DFT results

MS2 predicts that palmierite-type Ba₃Nb₂O₈ (remark: doubtful) has a m_e* of 1.37 m_0. DFT (PBEsol) predicts that Ba₂IrRuIn₄ (Amm2, no. 38) has an enthalpy of formation of -0.26 eV atom⁻¹. HSE06+D3(BJ) predicts that ScPS₄ (P1̄, no. 2) (-2.25% biaxial strain in the (001) plane, other dimensions held) has a calculated bandgap energy of 2.75 eV. HSE06 hybrid DFT gives Sr₂AuP (R3m, no. 160) (remark: doubtful) an orientationally averaged effective hole mass (harmonic average) of 1.563 m_0. PET-OMat-S (machine-learned potential) predicts that Pt₃Te₂ (R32, no. 155) (-0.75% biaxial strain in the (11-20) plane) has a total energy per atom referenced to zero strain of 1.046 meV atom⁻¹ and a mean in-plane stress σ_∥ (positive = tensile) of -1.071 GPa. SevenNet-0 (machine-learned potential) gives Cs₂KAgF₆ (Fm3̄m, no. 225) (remark: doubtful: the cell is unstable against strain in DFT) a Voigt–Reuss–Hill shear modulus of 12.31 GPa, a Young's modulus (Voigt–Reuss–Hill average) of 32.39 GPa, an elastic stiffness c11 of 54.79 GPa, an elastic stiffness c12 of 16.45 GPa, an elastic stiffness c44 of 9.09 GPa and an isotropic Poisson ratio (VRH) of 0.315. PET-MAD-S 1.6+D3(BJ) (machine-learned potential) predicts that GeSbSe (C2/m, no. 12) has a Voigt–Reuss–Hill shear modulus of 13.43 GPa, a Young's modulus (Voigt–Reuss–Hill average) of 33.79 GPa and an isotropic Poisson ratio (VRH) of 0.258. MS-PBEl gives Sc₅CoGa₄ (P4/mmm, no. 123) (-3% biaxial strain in the (001) plane, other dimensions held) a net spin moment of 0.06 μ_B/atom. r2SCAN+rVV10 gives Nb₃Mo₂WC₂N₄ (Cm, no. 8) a mean atomic volume of 10.5 Å3/atom. PET-OMat-S (machine-learned potential) predicts that Y₂HfO₅ (Cmcm, no. 63) (+1.2% biaxial strain in the (001) plane) has a total energy per atom referenced to zero strain of 3.964 meV atom⁻¹ and a mean in-plane stress σ_∥ (positive = tensile) of 3.327 GPa. r2SCAN meta-GGA predicts that ordered Hf₀.₅Zr₀.₅Ni₄As₂ (Cmmm, no. 65) (-1% biaxial strain in the (100) plane) has a mean atomic volume of 13.0 Å3/atom. SCAN+rVV10 predicts that NiCu₆ (R3̄m, no. 166) (remark: doubtful: it includes the strain energy of another functional's geometry) has an enthalpy of formation of 0.05 eV atom⁻¹. r2SCAN+D3(BJ) predicts that C₁₀H₉BrClNO₂ (P2₁, no. 4) (at 2 GPa) has an orientationally averaged effective hole mass (harmonic average) of 3.198 m_0. SCAN predicts that GaVO₄ (C2/m, no. 12) has an orientationally averaged effective hole mass (harmonic average) of 2.146 m_0. DFT (PBEsol) predicts that Sc₄FeZn (P4/mmm, no. 123) (remark: doubtful: the average over energy may be far from the value at the Fermi level itself, and can even change the other way) has a D(E) averaged from about 0.2 eV below to about 0.2 eV above E_F of 1.024 states/eV per atom. MACE-MPA-0+D3(BJ) (machine-learned potential) gives Cu₃NbSeTe₃ (R3m, no. 160) a lowest ω_opt(Γ) (< 0 if imaginary) of 55.04 cm⁻¹. DFT (PBEsol) gives ordered Sc₂Te₀.₅Se₂.₅ (C2, no. 5) (+3.6% uniaxial strain along [100], other dimensions held) a calculated bandgap energy of 0.77 eV. DFT (PBEsol) gives Ru₃RhCo₆ (P3m1, no. 156) (+1.5% uniaxial strain along [1-100]) a spin polarisation near the Fermi level of -9.03 %, a max. atomic spin moment m_s of 1.683 μB and a uniaxial stress (+ tensile, − compressive) of 5.838 GPa. DFT (PBEsol) gives Rb₂BaPb₂Te₄ (C2/m, no. 12) a mean atomic volume of 40.1 Å3/atom. HSE06 hybrid DFT predicts that In₇P₄As₃ (R3m, no. 160) has a calculated bandgap energy of 0.77 eV. BEEF-vdW predicts that RbLuTe₂ (P6₃/mmc, no. 194) has a calculated bandgap energy of 1.59 eV. DFT (PBEsol) predicts that Li₂BeSi (F4̄3m, no. 216) (remark: without LO-TO splitting) has a highest Γ-point phonon frequency of 484 cm⁻¹. r2SCAN meta-GGA gives Zr₂WAl (P4/mmm, no. 123) a B_0 of 134 GPa. vdW-DF-cx gives Sc₂AgCu₂ (I4/mmm, no. 139) a D(E) averaged from about 0.2 eV below to about 0.2 eV above E_F of 0.607 states/eV per atom. DFT (PBEsol) gives CaOsN₃ (Cmcm, no. 63) a mean atomic volume of 13.4 Å3/atom. DFT (PBEsol) gives Ti₂Sn (P6₃/mmc, no. 194) (+1.2% biaxial strain in the (10-10) plane) a D(E) averaged from about 0.2 eV below to about 0.2 eV above E_F of 0.640 states/eV per atom, a total energy per atom referenced to zero strain of 3.649 meV atom⁻¹ and a mean in-plane stress σ_∥ (positive = tensile) of 2.686 GPa. SevenNet-0+D3(BJ) (machine-learned potential) predicts that M'-YTaO₄ has a mean atomic volume of 12.4 Å3/atom. When it is measured, the volume is 12.22 Å³/atom (diffraction). r2SCAN meta-GGA gives Cr₃Rh₁₃ (Amm2, no. 38) (at 8 GPa) a D(E) averaged from about 0.4 eV below to about 0.4 eV above E_F of 1.056 states/eV per atom and a spin polarisation near the Fermi level of 13.76 %. rVV10 predicts that C₆Cl₈O₄ (P1̄, no. 2) (at 3 GPa) has a calculated smallest valence-to-conduction band gap at the same k-point of 2.110 eV. mBEEF predicts that KC₂N₂I (C2/m, no. 12) (+2% uniaxial strain along [010]) (remark: doubtful: differences from other cells or methods may come from unequal k-meshes, smearings or other settings) has a total energy per atom referenced to zero strain of 0.033 meV atom⁻¹. MACE-MPA-0 (machine-learned potential) gives Hf₅RhCo₄ (P4/mmm, no. 123) (remark: without LO-TO splitting) a highest Γ-point phonon frequency of 152 cm⁻¹. revPBE0 gives C₃H₅AuClN (P2₁/m, no. 11) (at 2 GPa) a calculated smallest valence-to-conduction band gap at the same k-point of 5.382 eV.